Computed values

compound  symmetry  case  theory  remark  highest zone-center phonon [cm-1]  lab value
LiBaAs  No. 187  (0001)-plane biaxial strain: +2.4%, cell clamped out of plane  SevenNet-l3i5 (machine-learned potential)  without LO-TO splitting  284  -
ScCuOS  No. 25  -  DFT (PBE)  without LO-TO splitting  440  -
Hf2Au  No. 139  -  DFT (PBE)  without LO-TO splitting  162  -
ZrS2  P-3m1  on the lattice of TiS2  PBE+D3(BJ)  without LO-TO splitting  383  unstrained ZrS2 (1T trigonal, P-3m1): highest zone-centre phonon = 334 cm⁻¹ (300 K, micro-Raman spectroscopy)
TaAs  No. 109  ε_biax = +1% in the (001) plane  DFT (PBEsol)  without LO-TO splitting  257  TaAs (I41md): highest zone-centre phonon = 261 cm⁻¹ (at room temperature, by polarised Raman scattering, on a single crystal)
Hg2SnS3  No. 164  -  DFT (r2SCAN)  without LO-TO splitting  205  -
cubic PbHfO3  -  initialized in Pm-3m symmetry  DFT (PBEsol)  without LO-TO splitting  580  -
PbSe  -  two-dimensional structure, +2% in-plane biaxial strain  PW91  without LO-TO splitting  176  -